Calculated properties

Task: estimate the r²SCAN result for Mo4CrMn3 (space group P4/mmm) (on the lattice of V4CrMn3).
Answer: nearest-neighbor distance averaged over all atoms 2.479 Å and avg. NN distance at the Mo site (8 neighbors) 2.482 Å

Q: What does GGA-PBEsol give for Zn<sub>4</sub>Pt<sub>5</sub>Mn (space group P4/mmm, tetragonal)?
A: The lowest zone-center optical phonon frequency (negative if imaginary) is 44.34 1/cm.

Q: What does GGA-PBEsol give for AlZn<sub>3</sub>La (space group I4mm, tetragonal)?
A: The electronic density of states near the Fermi level (within about 0.2 eV) is 0.440 states/eV per atom.

Q: What does PET-OMat-S (machine-learned potential) give for Cu<sub>3</sub>LaAs<sub>2</sub> (space group P-3m1, trigonal)?
A: The ΔE<sub>f</sub> is -0.5 eV atom⁻¹.

Task: estimate the HSE result for CdTaNO₂ (space group P4mm).
Answer: average volume per atom 13 Å^3/atom

Task: estimate the r²SCAN result for CuPd<sub>2</sub>Pt (space group P4/mmm, tetragonal).
Answer: a-axis length 3.855 Å, c lattice constant 3.827 Å, mass density 13.76 g cm⁻³ and nearest-neighbor distance averaged over all atoms 2.716 Å

Task: estimate the GGA-PBEsol result for Al<sub>5</sub>Zn<sub>2</sub>Ti (space group C2/m, monoclinic) (ε<sub>biax</sub> = +2% in the (010) plane, all other strains zero).
Answer: electronic density of states near the Fermi level (within about 0.2 eV) 0.347 states/eV per atom, E<sub>strain</sub> 8.248 meV per atom and average in-plane normal stress (+ tensile, − compressive) 3.977 GPa

Task: estimate the r²SCAN result for TiKTe<sub>2</sub> (space group R3m, rhombohedral).
Answer: highest spin moment of any atom 0.986 μB

Task: estimate the MACE-MPA-0 (machine-learned potential) result for Ba<sub>3</sub>N (space group Cmme, orthorhombic) (remark: doubtful: it relaxed to a cell whose proportions differ from the given one's by over 8%).
Answer: lowest zone-center optical phonon frequency (negative if imaginary) -32.93 1/cm

Q: What does GGA-PBEsol give for Ga<sub>4</sub>Y<sub>5</sub> (space group C2/m, monoclinic)?
A: The ΔE<sub>f</sub> is -0.6 eV atom⁻¹.

Q: What does GAM give for HfFe3PtNi (space group Pmm2) (at 2.5 GPa)?
A: The electronic density of states near the Fermi level (within about 0.2 eV) is 0.869 states/eV per atom, the degree of spin polarisation around E<sub>F</sub> is -49.83 % and the highest spin moment of any atom is 2.908 μB.

Task: estimate the GGA-PBEsol result for SnSeTe (space group I2<sub>1</sub>2<sub>1</sub>2<sub>1</sub>, orthorhombic) (remark: doubtful: it relaxed to a cell whose proportions differ from the given one's by over 8%).
Answer: average volume per atom 34 Å^3/atom

Experimentally, unstrained C4Cl4S3 (P-1) has a volume of 21.18 Å³/atom (180 K, diffraction).
Task: estimate the MACE-MPA-0+D3(BJ) (machine-learned potential) result for C4Cl4S3 (space group P-1) (-0.75% biaxial strain in the (001) plane) (remark: doubtful: it relaxed to a cell whose proportions differ from the given one's by over 8%).
Answer: average volume per atom 22 Å^3/atom

Task: estimate the DD-r2SCANH result for WNbNaO<sub>6</sub> (space group P-42<sub>1</sub>m, tetragonal).
Answer: calculated E<sub>g</sub> (direct) 4.539 eV and median of the optical transition energies 8.421 eV

Task: estimate the GGA-PBEsol result for HfNa<sub>2</sub>Cl<sub>4</sub>Br<sub>2</sub> (space group C2/m, monoclinic).
Answer: ΔE<sub>f</sub> -1.8 eV atom⁻¹

Q: What does LDA give for AlGaIr<sub>4</sub>Ni<sub>2</sub> (space group P4/mmm, tetragonal) (remark: doubtful)?
A: The ΔE<sub>f</sub> is -0.2 eV atom⁻¹.

Q: What does GGA-PBEsol give for Tl2SnCl6 (space group Fm-3m) (+1.5% biaxial strain in the (001) plane)?
A: The mass density is 5.051 g cm⁻³, the nearest-neighbor distance averaged over all atoms is 2.673 Å, the min. Cl–1NN distance is 2.431 Å, the first-shell Cl bond distance (max.) is 2.446 Å and the lattice strain perpendicular to the (001) planes is -1.601 %.

In the lab, CdTe (β, F-43m) shows a band gap of 1.44 eV (300 K).
Q: What does GW (G0W0 from PBEsol) give for rock-salt CdTe (space group Fm-3m)?
A: The calculated band-gap energy is 0.0 eV.

Q: What does GGA-PBEsol give for Nb3MoAl4 (space group P-1)?
A: The electronic density of states near the Fermi level (within about 0.4 eV) is 0.712 states/eV per atom, the Γ-point frequency of the computational cell's topmost phonon branch is 341.7 1/cm and the ΔE relative to the I4mm configuration is 2.022 meV per atom.

Q: What does GGA-PBEsol give for InMgPd<sub>8</sub>Pt<sub>2</sub>Ge<sub>2</sub> (space group I4/mmm, tetragonal) (ε<sub>biax</sub> = +3.6% in the (001) plane, all other strains zero)?
A: The electronic density of states near the Fermi level (within about 0.4 eV) is 0.663 states/eV per atom, the E<sub>strain</sub> is 40.63 meV per atom and the average in-plane normal stress (+ tensile, − compressive) is 10.69 GPa.

Task: estimate the HSE result for InCd<sub>3</sub> (space group Pm-3m, cubic) (ε<sub>biax</sub> = +2.4% in the (001) plane, all other strains zero).
Answer: electronic density of states near the Fermi level (within about 0.2 eV) 0.311 states/eV per atom and avg. Fermi velocity v<sub>F</sub> 15.88 10⁵ m/s

Task: estimate the HSE result for TaTlF<sub>6</sub> (space group R-3, rhombohedral) (remark: doubtful: it relaxed to a cell whose proportions differ from the given one's by over 8%).
Answer: calculated E<sub>g</sub> (direct) 6.449 eV and direction-averaged hole mass m<sub>h</sub> (harmonic mean) 1.156 m0

Q: What does r²SCAN give for InSc<sub>2</sub>B<sub>2</sub>N<sub>5</sub> (space group P-1, triclinic)?
A: The direction-averaged hole mass m<sub>h</sub> (harmonic mean) is 0.805 m0.

Task: estimate the r²SCAN result for Ta8Hg (space group I4/mmm) (on the lattice of Ta8Zn).
Answer: electronic density of states near the Fermi level (within about 0.2 eV) 0.731 states/eV per atom

Q: What does r2SCAN+SOC give for iridium monosilicide (space group P2<sub>1</sub>/c, monoclinic)?
A: The calculated band-gap energy is 0.0 eV.

Task: estimate the SevenNet-0 (machine-learned potential) result for VTiO<sub>4</sub> (space group Pmc2<sub>1</sub>, orthorhombic) (-0.75% biaxial strain parallel to (001)).
Answer: E<sub>strain</sub> 0.600 meV per atom and average in-plane normal stress (+ tensile, − compressive) -0.733 GPa

Q: What does LDA give for KIrS2 (space group P-3m1) (remark: without LO-TO splitting)?
A: The highest phonon wavenumber at q = 0 (without LO–TO splitting) is 352 1/cm.

Q: What does r²SCAN give for BiSbTe (space group Pnma, orthorhombic) (in the BiAsTe lattice)?
A: The electronic density of states near the Fermi level (within about 0.4 eV) is 0.147 states/eV per atom, the Hill shear modulus is 20.60 GPa, the aggregate Young's modulus Y (VRH) is 51.99 GPa, the ν<sub>H</sub> is 0.262, the v<sub>L</sub> (polycrystal) is 2.821 km s⁻¹ and the transverse elastic wave velocity in the polycrystal is 1.603 km s⁻¹.

Task: estimate the r²SCAN result for Ga<sub>2</sub>Ni<sub>3</sub>Se<sub>2</sub> (space group R-3m, rhombohedral).
Answer: mass density 7.377 g cm⁻³, nearest-neighbor distance averaged over all atoms 2.378 Å, a-axis length 5.185 Å, c lattice constant 13.73 Å and average distance from the Ga site to its first coordination shell 2.793 Å

Q: What does MGGAC give for ZnCu<sub>2</sub>MgO<sub>4</sub> (space group Pmm2, orthorhombic)?
A: The electronic density of states near the Fermi level (within about 0.2 eV) is 0.277 states/eV per atom.

Task: estimate the LDA result for NaClF<sub>6</sub> (space group R-3m, rhombohedral).
Answer: average volume per atom 13 Å^3/atom

When LaH2 (Fm-3m) is measured, the Debye temperature is 243 K.
Task: estimate the r²SCAN result for fluorite-type LaH2 (space group Fm-3m).
Answer: elastic stiffness constant C<sub>44</sub> 51.48 GPa, ν<sub>H</sub> 0.259, v<sub>L</sub> (polycrystal) 4.691 km s⁻¹, transverse elastic wave velocity in the polycrystal 2.676 km s⁻¹ and θ<sub>D</sub> from elastic constants 357.8 K